Simulation summary

Experiment gives K3As (P63/mmc) a formation enthalpy of -190 kJ/mol (298 K, thermochemical tables).
Task: estimate the HSE06 result for potassium arsenide (K3As) in P6/mmm.
Answer: heat of formation -0.31 eV/atom

Task: estimate the HSEsol result for magnesium zinc telluride (MgZnTe2) in R3m.
Answer: heat of formation -0.78 eV/atom

Q: What does r2SCAN+U give for barium uranium titanium oxide (Ba2UTiO6) in Immm?
A: The heat of formation is -3.42 eV/atom.

Task: estimate the r2SCAN result for manganese nickel germanide (MnNi6Ge6) in P6/mmm.
Answer: heat of formation -0.21 eV/atom